How well do first-principles methods describe hexagonal Mn5Ge3 (P63/mcm)?

### Lattice constant c
| source | value | notes |
|---|---|---|
| PBEsol | 4.883 Å | calculated |
| experiment | 5.05 Å | hexagonal |
| experiment | 5.053 Å | hexagonal D8_8 (Mn5Si3 type), 300 K, diffraction |

### Net moment
| source | value | notes |
|---|---|---|
| PBEsol | 1.541 μB/atom | calculated |
| revTPSS | 1.68 μB/atom | calculated |
| TM | 1.647 μB/atom | calculated |
| r²SCAN | 1.814 μB/atom | calculated |
| LDA | 1.436 μB/atom | calculated |
| experiment | 1.56 μB | saturation moment per atom, Mn5Si3 type |

### Band gap
| source | value | notes |
|---|---|---|
| PBEsol+DMFT | 0.00 eV | calculated |
| PBEsol | 0.00 eV | calculated |
| revTPSS | 0.00 eV | calculated |
| LDA | 0.00 eV | calculated |
| TM | 0.00 eV | calculated |
| r²SCAN | 0.00 eV | calculated |
| experiment | 0 eV | metallic, no gap |

### Lattice constant a
| source | value | notes |
|---|---|---|
| PBEsol | 7.023 Å | calculated |
| experiment | 7.184 Å | hexagonal |